Computed values

rhombohedral ordered NaLiTe0.5Se0.5 (R3m, rhombohedral) | GW (G0W0 from PBE) | calculated band gap: 3.62 eV
hexagonal tungsten(IV) sulfide (WS2) (P63/mmc, hexagonal), biaxial ε_∥ = +1.5%, (0001) plane | GW (G0W0 from PBE) | calculated band gap: 1.32 eV; vs observed: unstrained WS2 (P63/mmc): band gap 1.35 eV (indirect, bulk)
SnO2 (P3221) | GW (G0W0 from PBE) | calculated band gap: 3.40 eV; vs observed: SnO2 (rutile, P42/mnm): band gap 3.8 eV (powder, UV-vis-NIR diffuse reflectance)
Cd2SSe (Cm), Cm order with 50% unlike pairs | DFT (PBE) | calculated band gap: 0.74 eV
triclinic ZrSi2GeO8 (P-1, triclinic) | r2SCAN meta-GGA | calculated band gap: 3.23 eV
CoFePBr, sheet | DFT (PBEsol) | calculated band gap: 0.00 eV
rhombohedral B6N5P (R32, rhombohedral), under an applied pressure of 1 GPa | HSE06@PBE | calculated band gap: 2.57 eV
trigonal RbAgI2 (P-3m1, trigonal) | HSE06 hybrid DFT | calculated band gap: 3.38 eV
SrZrO3 (Pnma), -1% uniaxial strain along [010] | r2SCAN meta-GGA | calculated band gap: 4.29 eV
CrTaS4 (P-6m2), at 0.5 GPa | optB88-vdW | calculated band gap: 0.00 eV
trigonal Na2SO (P31m, trigonal), biaxial ε_∥ = +1%, (0001) plane | PBE0@PBE | calculated band gap: 3.12 eV
trigonal NbSi2C3 (P3m1, trigonal), biaxial ε_∥ = -3.6%, (11-20) plane | DFT (PBE) | calculated band gap: 0.00 eV